Calculated properties

r2SCAN predicts that Co3MnFeSe4 (space group P-42m) has a ΔE$_f$ of -0.3 eV atom⁻¹.
r2SCAN predicts that PaO2F (space group Fm-3m) has a ΔE$_f$ of -3.7 eV atom⁻¹.
r2SCAN predicts that Ta2LuTlO8 (space group P2) has a ΔE$_f$ of -2.8 eV atom⁻¹.
r²SCANh gives K2PdF6 (space group P-3m1) a ΔE$_f$ of -2.3 eV atom⁻¹. Measurements on K2PdF6 (P-3m1) find a formation enthalpy of -2040 kJ/mol, or -2.349 eV per atom (at 298 K, by solution calorimetry).